hafnium nitride chloride (HfNCl) (space group #166), under biaxial strain of +1.5% in the (0001) plane by optB88-vdW -> V/N 17.2 Å³/atom
Mo1 N2 Zr1 (space group #187), +1% strain applied along the [1-100] axis by DFT-PBE -> unit-cell parameter a 3.025 Å, unit-cell edge length c 5.626 Å, ρ_calc 8.061 g/cm³, mean nearest-neighbour (NN) spacing 2.199 Å, minimum distance from N to its nearest neighbors 2.161 Å, first-shell N bond distance (max.) 2.570 Å
alpha-NaS (space group P-62m), at 1 GPa by PBE+D3 -> V/N 21.4 Å³/atom; vs measured: NaS (R-3m) at ambient pressure: volume = 26.23 Å³/atom (diffraction)
Ge1 Na2 S4 Sr1 (space group #121), +3% strain applied along the [001] axis by DFT-PBEsol -> V/N 24.0 Å³/atom; vs measured: unstrained Ge1 Na2 S4 Sr1 (R3c): volume = 23.15 Å³/atom (296 K, diffraction)